Computed values

1. monoclinic Sn3PtS6Se2 (Cm, #8): PBEsol calculated electronic band gap 0.6 eV
2. rhombohedral Li2ScTaRh4 (R-3m, #166): MACE-MPA-0 (machine-learned potential) lowest ω_opt(Γ) (< 0 if imaginary) 81.44 1/cm
3. tetragonal YSc2InN4 (I4/mmm, #139), sheared by +6.75% between the [110] and [001] axes: PBEsol (remark: doubtful: two programs disagree under PBEsol) m_h* (harmonic average over directions) 0.379 m0
4. monoclinic YTaO4 (C2/m, #12): MACE-MPA-0+D3(BJ) (machine-learned potential) atomic volume 15 Å3/atom [expt.: YTaO4 (P2/c): volume 12.22 Å³/atom (diffraction)]
5. PbZrBr6, 2D slab: LDA ionisation energy 7.0 eV
6. tetragonal Ba2NbSnO6 (P4/mmm, #123): SevenNet-0 (machine-learned potential) bulk modulus 116 GPa
7. monoclinic ordered In0.5Ga0.5N (Cm, #8), uniaxial strain ∥ [001]: -1.5%: revPBE+D3(BJ) effective mass of electrons 0.08 m0
8. monoclinic ordered Ga0.5Al0.5N (Cm, #8), -1.2% (100) biaxial strain: PBE calculated electronic band gap 2.9 eV
9. tetragonal Ge3C (P-4m2, #115): GFN1-xTB (tight binding) atomic volume 18 Å3/atom
10. tetragonal B2NAs (P-4m2, #115), -0.5% (110) biaxial strain: GFN1-xTB (tight binding) strain-induced change in total energy 0.672 meV per atom, avg. in-plane stress (+ = tension) -2.261 GPa
11. hexagonal TbCo4B (P6/mmm, #191): PBE atomic volume 12 Å3/atom
12. tetragonal Fe2Co3Ag3 (P4mm, #99): PET-OMat-S (machine-learned potential) (remark: without LO-TO splitting) ω_max(Γ) 234 1/cm